DFT results

In the lab, MgS (Fm-3m) shows a volume of 17.61 Å³/atom (diffraction). We ran HSEsol on wurtzite MgS (space group P63mc) and found that its volume is 22.3 Å³ per atom.
As measured, Bi2O3 (monoclinic, P21/c) has a formation enthalpy of -574 kJ/mol (298 K). We ran r²SCAN on HP-bismuth oxide and found that its energy of formation is -1.25 eV per atom.
We ran r²SCAN on Cr3 O8 (space group Pnnm, orthorhombic) and found that its net moment is 0.00 μB per atom.
We ran GGA-PBE on PdPt4Ga3 (space group Cmmm) and found that its energy of formation is -0.57 eV per atom.
When Cd1 Fe1 Ti4 (space group P4/mmm, tetragonal) is calculated with r²SCAN, the density is 6.18 g/cm³, the energy above competing phases is 31 meV/atom, the cohesive energy is 4.17 eV/atom and the states at Fermi level is 0.69 per eV per atom.
When inverse spinel copper cobaltite (space group Imma, orthorhombic) is calculated with r²SCAN, the volume is 9.6 Å³ per atom.
We ran r²SCAN on B2 C1 Fe2 Y2 (space group C2/m, monoclinic) and found that its density is 5.74 g/cm³, its energy above competing phases is 39 meV/atom, its cohesive energy is 5.75 eV/atom and its states at Fermi level is 0.32 per eV per atom.
We ran r²SCAN on Mg1 Pt4 Sn1 Y4 (space group P4/mbm, tetragonal) and found that its density is 9.66 g/cm³, its energy above competing phases is 35 meV/atom, its cohesive energy is 5.58 eV/atom and its states at Fermi level is 0.69 per eV per atom.